First-principles data

* MnIr5 (space group P2/m), element: Ir: DFT (r2SCAN) avg. screening shift (Ir 4f7/2) -0.05 eV
* InAsS4 (space group I-4): r²SCAN+rVV10 B0 23 GPa
* In2GeTe (space group R-3m): r²SCAN+rVV10 atomic volume 25.9 Å³/atom
* YHf3N (space group Pm-3m), (211) surface: DFT (r2SCAN) E_surf 1.43 J m⁻²
* Sr3CuGe2 (space group Pnma): r²SCAN+rVV10 shear modulus of elasticity 17 GPa, elastic modulus 44 GPa
* Zr2F (space group P42/mnm), no spin: DFT (r2SCAN) density ρ 6.38 g/cc, crystal binding energy relative to isolated atoms 5.30 eV per atom, N(EF) 0.828 per eV per atom
* Pd5TlSe (space group P4/mmm), (112) surface: DFT (r2SCAN) E_surf 0.90 J m⁻²
* MnCo4 (space group I4/m): DFT (r2SCAN) calculated Eg 0.00 eV
* Cd6SnO8 (space group Fm-3m): DFT (r2SCAN) B0 132 GPa
* TlSmS2 (space group R-3m), (0001) surface: band alignment in G0W0 (on r²SCAN's bands) (remark: 4f levels left out) G0W0 ionization potential 4.89 eV, G0W0 electron affinity 2.15 eV, height of the G0W0 conduction band minimum above the proton reduction level at pH 7 1.88 eV, depth of the G₀W₀ valence band maximum below the water oxidation level at pH 7 -0.36 eV, G₀W₀ minimum band-edge margin for overall water splitting at neutral pH on the lowest-energy surface -0.36 eV
* Sr2Zn3Ge (space group Pmm2): r²SCAN+rVV10 elongation of the equilibrium morphology 1.04, equilibrium crystal shape (ECS) flatness 1.09, Wulff-averaged surface energy 0.876 J m⁻², E_form (5 nm NP) -0.234 eV per atom, sphericity of the equilibrium crystal shape 0.93
* SrCaSb (space group I4/mmm), (001) surface: r²SCAN+rVV10 energy of adsorption of CO using the density functional chosen for this attempt -0.68 eV
* ZrNbGa (space group P63/mmc), (21-30) surface: r²SCAN+rVV10 E_surf 2.35 J m⁻²
* Zn7Ta8VO28 (space group P1): hybrid DFT (HSE06) calculated Eg 1.64 eV
* Nb5Sn (space group P-3m1): DFT (r2SCAN) density ρ 8.74 g/cc, decomposition energy (negative if stable) 38 meV atom⁻¹, crystal binding energy relative to isolated atoms 6.02 eV per atom, N(EF) 0.88 per eV per atom
* Sc4GeS3 (space group I4/mmm), (100) surface: DFT (r2SCAN) E_surf 0.68 J m⁻²
* lautite (CuAsS), (301) surface: DFT (r2SCAN) work function φ 5.07 eV
* Mo2Cr3C2 (space group C2/m): DFT (r2SCAN) (remark: the magnetic order is undecided) largest atom-resolved magnetic moment 0.72 Bohr magnetons, μ_0M_s 0.12 T, absolute spin polarisation at the Fermi level 14 %, magnetic energy difference ΔE = E_other − EFM (lowest-energy other order) 1 meV per magnetic atom
* Ni7Si (space group Fm-3m): DFT-PBEsol ΔHf -0.24 eV per atom
* Sr3Al2O6 (space group R-3): a search for other structures (HSE06, from learned potentials' guesses) energy of the lowest competing structure found in a search relative to this crystal -33 meV atom⁻¹
* V6CoSi (space group Pm-3), (210) surface, no spin: DFT (r2SCAN) work function φ 4.28 eV
* KTl4Se2I (space group I4/mcm), (001) surface: band alignment in G0W0 (on r²SCAN's bands) IP (G0W0, most stable surface) 5.04 eV, E_vac − E_CBM (G0W0, most stable face) 3.98 eV
* Ca3PbSe4 (space group R-3m): r²SCAN+rVV10 ΔHf -1.91 eV per atom
* KAg2TaSe4 (space group Ama2): G0W0 with spin-orbit coupling calculated Eg 2.83 eV
* L12 PdCu3 (space group Pm-3m), (111) surface: PET-MAD MLIP molecular adsorption energy of H2 (MLIP-relaxed structures) -0.20 eV
* Bi8Se3 (space group R-3m): r²SCAN+rVV10 shear modulus of elasticity 19 GPa, elastic modulus 50 GPa
* KLuZnSe3 (space group Cmcm): DFT (r2SCAN) atomic volume 26.7 Å³/atom
* In15GaSb16 (space group Cm): r²SCAN+rVV10 atomic volume 34.4 Å³/atom
* Pb15TiO17 (space group Pmm2): r²SCAN+rVV10 ΔHf -1.47 eV per atom
* TiS2 (space group R3m), no spin: DFT (r2SCAN) ΔHf -1.48 eV per atom [experiment: TiS2 (P-3m1): formation enthalpy -1.406 eV/atom (powder, thermochemical tables of Kubaschewski et al.)]
* LiNbO3-type ZnTiO3 (space group R3c): a fit to the RPA's screening (on r²SCAN's bands) inverse range of the dielectric screening 1.47 Å⁻¹
* MnFeSi2 (space group P21): DFT (r2SCAN) largest atom-resolved magnetic moment 1.99 Bohr magnetons, μ_0M_s 0.81 T, absolute spin polarisation at the Fermi level 67 %, magnetic energy difference ΔE = E_other − EFM (lowest-energy other order) 21 meV per magnetic atom